We ran PET-OMat-S (machine-learned potential) on cubic BiLi3 (-0.75% uniaxial strain along [111]) (remark: without LO-TO splitting) and found that its highest phonon wavenumber at q = 0 (without LO–TO splitting) is 318 cm-1.
When InSc2YN4 (I4/mmm) (+6.75% shear strain between [110] and [001]) is calculated with GGA-PBEsol (remark: without LO-TO splitting), the highest phonon wavenumber at q = 0 (without LO–TO splitting) is 536 cm-1.
When GeTi3O8 (P312) (-3% uniaxial strain along [0001]) is calculated with rigid-ion Morse (force field) (remark: doubtful; without LO-TO splitting), the highest phonon wavenumber at q = 0 (without LO–TO splitting) is 1037 cm-1.
When BiSbS2I2 (Pmn21) (+0.5% uniaxial strain along [100]) is calculated with SevenNet-0+D3(BJ) (machine-learned potential) (remark: without LO-TO splitting), the highest phonon wavenumber at q = 0 (without LO–TO splitting) is 281 cm-1.
When cubic perovskite BaLiF3 (+3% shear strain between [110] and [001]) is calculated with MACE-MPA-0+D3(BJ) (machine-learned potential) (remark: without LO-TO splitting), the highest phonon wavenumber at q = 0 (without LO–TO splitting) is 383 cm-1.
When MgLiAs (P4/nmm) is calculated with GGA-PBEsol (remark: without LO-TO splitting), the highest phonon wavenumber at q = 0 (without LO–TO splitting) is 421 cm-1.
When an ultrathin sheet of Ga2SeS is calculated with MACE-MPA-0 (machine-learned potential) (remark: without LO-TO splitting), the highest phonon wavenumber at q = 0 (without LO–TO splitting) is 301 cm-1.
We ran GGA-PBEsol on K3As5O9 (P31m) (remark: without LO-TO splitting) and found that its highest phonon wavenumber at q = 0 (without LO–TO splitting) is 836 cm-1.
When CoNa5SO2 (P4/mmm) (-0.5% biaxial strain in the (001) plane) is calculated with MACE-MPA-0 (machine-learned potential) (remark: without LO-TO splitting), the highest phonon wavenumber at q = 0 (without LO–TO splitting) is 654 cm-1.
We ran Tersoff (force field) on GeSi3 (P2/m) (+0.5% uniaxial strain along [100]) (remark: without LO-TO splitting) and found that its highest phonon wavenumber at q = 0 (without LO–TO splitting) is 526 cm-1. In experiments on Si0.75Ge0.25 (diamond-type random alloy, Fd-3m), the highest zone-centre phonon is 502 cm⁻¹ (film, 300 K, Raman scattering).
When a sheet of TlI (+1.5% biaxial strain in its plane) is calculated with LDA (remark: without LO-TO splitting), the highest phonon wavenumber at q = 0 (without LO–TO splitting) is 97 cm-1.
We ran MACE-MPA-0 (machine-learned potential) on WMoN2 (C2/m) (remark: without LO-TO splitting) and found that its highest phonon wavenumber at q = 0 (without LO–TO splitting) is 626 cm-1.